Compound	Symmetry	System	Method	Calculated band gap [eV]	observed
skippenite (Bi₂Se₂Te)	-	at 6 GPa	HSE06+D3(BJ)	0.89	Bi2Se2Te (alloy, R-3m) at ambient pressure: band gap = 0.25 eV (ARPES at 10-80 K)
NiN	F4̄3m	on the lattice of MnN	LDA (VWN)	0.00	-
ordered Rb₀.₅Na₀.₅TlBr₀.₅Cl₁.₅	Pm	-	EV93	3.82	-
NbIrGa	P6̄2m	-	SG4	0.00	-